Simulation summary

Crystal, Space group, System, Functional, Remark, Computed direct gap E_g^dir [eV], experiment
Bi3 Cs1 Se5, Pnma, -, SCAN, -, 1.26, -
chalcopyrite CuInTe₂, -, at the r2SCAN+rVV10 geometry, r²SCAN0, -, 1.85, "band gap = 0.95 eV (chalcopyrite, 298 K)"
orthorhombic LaInO₃, -, geometry optimized with r2SCAN, HSE06 with spin-orbit coupling, -, 4.31, -
Pb4V2O4(Se2O5)(SeO3)4, Fdd2, on the r2SCAN structure, r²SCAN0, -, 4.52, -
spinel FeCr₂S₄, -, -, PBE0, -, 2.80, -
Al3 H3 Mn2 O14 Si3, P2₁/m, -, HSE06+D3, D3 may have made this false, 5.21, -
corundum-type Mg₄Ta₂O₉, P3̄c1, -, "HSE06, corrected for spin-orbit coupling", -, 5.97, -
ZnIn2Te4, I-4, -, HSE06+D3, -, 1.83, smallest direct gap = 1.87 eV (reflectivity)
O6 Rb1 Te2 Y1, Pnma, geometry optimized with r2SCAN, B3LYP, -, 4.72, -
Lu1 Na1 S2, R3̄m, geometry optimized with r2SCAN, "G0W0 from r²SCAN, plus r²SCAN's shift by spin-orbit coupling", -, 5.02, -
Cl3 Hg1 Tl1, Pnma, at the r2SCAN+rVV10 geometry, mTASK, -, 3.62, "band gap = 2.74 eV (single crystal, 292 K, optical absorption edge)"
Cl2 Nb1 S2, C2/m, at the r2SCAN+rVV10 geometry, GLLB-SC, -, 2.44, -
defect chalcopyrite HgGa₂S₄, -, geometry optimized with r2SCAN, DD-r²SCANH with spin-orbit coupling, -, 3.01, "smallest direct gap = 2.85 eV (single crystal, 300 K, approximate, onset of direct transitions, Schottky barrier photosensitivity spectrum)"
haydeeite (Cu₃Mg(OH)₆Cl₂), -, -, HSEsol, -, 3.97, -
marcasite-type OsSb₂, -, -, rev-vdW-DF2, -, 0.76, -
Ir1 S2, Pnma, geometry optimized with r2SCAN, G0W0 from PBE, -, 1.07, "optical gap = 0.9 eV (orthorhombic, polycrystal, p-type)"
Br5 Pb2 Rb1, I4/mcm, -, AM05, -, 3.20, optical gap = 3.47 eV (polarized optical absorption edge)
In1 Na1 O6 Te2, Pbca, -, r²SCAN0, -, 5.47, -
Co1 F2, P4₂/mnm, -, r²SCANh, -, 3.75, -
Cs3Sb2Br9, P-3m1, -, revPBE+D3, -, 1.95, optical gap = 2.3 eV (powder)
Te-I, -, -, DFT-HSE06, -, 1.10, band gap = 0.33 eV (298 K)
stephanite (Ag₅SbS₄), -, -, B3LYP, it relaxed far from the starting structure, 2.14, "band gap = 1.62 eV (stephanite, powder, diffuse reflectance spectroscopy)"
Ba2 O18 Te3 V4, C2/c, -, B3LYP, it relaxed far from the starting structure, 4.74, -
rock-salt CaO, Fm-3m, -, vdW-DF3-opt2, -, 3.98, "smallest direct gap = 6.88 eV (NaCl type, single crystal, 2 K, direct gap at X point)"
B4 Li2 O7, I4₁cd, -, HSE06+D3, -, 8.02, optical gap = 7.3 eV (absorption edge)
Ba1 O5 Y2 Zn1, Pnma, -, r²SCANh, -, 4.53, -
Br1 Cs1 I2 Pb1, Pnma, at the r2SCAN+rVV10 geometry, HSE06 with spin-orbit coupling, -, 1.29, -
orthorhombic AgNbO₃, Pbcm, geometry optimized with r2SCAN, B3LYP, -, 3.56, "band gap = 2.8 eV (polycrystal, UV-vis absorption)"
Tl2Hg3S4, C2/c, on the r2SCAN+rVV10 structure, B3LYP, it relaxed far from the starting structure, 2.84, -
tetragonal CsPb₂Br₅, I4/mcm, at the r2SCAN+rVV10 geometry, DD-RSH-CAM with spin-orbit coupling, -, 4.35, -
vacancy-ordered double perovskite Cs₂SnI₆, -, at the r2SCAN+rVV10 geometry, G0W0 from r²SCAN, -, 1.55, -
antifluorite Na₂Se, -, at the r2SCAN+rVV10 geometry, HISS, -, 3.45, -